Calculated properties

crystal, symmetry, case, theory, remark, result, expt.
chalcopyrite cadmium silicon arsenide, -, -, HSE06, -, unit-cell edge length a 5.912 Å; unit-cell edge length c 10.94 Å; density ρ 5.042 g/cm^3; average nearest-neighbor distance 2.434 Å; average distance between As and its 4 nearest neighbours 2.506 Å, "a = 5.885, c = 10.881 Å (experimental value quoted from earlier work), density 5.12 g/cm³ (chalcopyrite, X-ray density, X-ray diffraction)"
Sc2GeN, P63/mmc, -, r²SCAN+rVV10, -, atomic volume 15.2 Å³/atom, -
Sb3SeZr5, No. 193, "P substituting for Se, 1 out of 4", HSE06, -, "near-Fermi-level density of states (DOS, window half-width ≈ 0.4 eV) 0.469 states/eV per atom", -
AlAs3Ga2, No. 9, "Te substituting for As (site 3 of 3), 1 out of 24", LDA, -, theoretical widest band gap in the vicinity of the Fermi level 0.686 eV; theoretical energy separation between the highest filled and lowest empty states 0.000 eV, -
CuPtSb, Cmce, -, PBEsol, without LO-TO splitting, maximum zone-center phonon frequency (no LO-TO splitting) 230 cm⁻¹, -
Ti3TaRu3Co, P4mm, "neutral Ti vacancy (site 1 of 3), 32-atom cell", r2SCAN, -, "near-Fermi-level density of states (DOS, window half-width ≈ 0.4 eV) 0.445 states/eV per atom; near-E_F spin polarization 37.92 %; net spin magnetization integrated over the cell 5.438 μB; largest single-site spin moment (m_max) 1.564 μB", -
Co4In3Mn, No. 12, -, PBEsol, -, "near-Fermi-level density of states (DOS, window half-width ≈ 0.4 eV) 0.872 states/eV per atom; near-E_F spin polarization 0.77 %; largest single-site spin moment (m_max) 3.191 μB", -
BaBi2NiO12SrTe2, No. 146, -, HSE06, -, heat of formation -1.63 eV atom⁻¹, -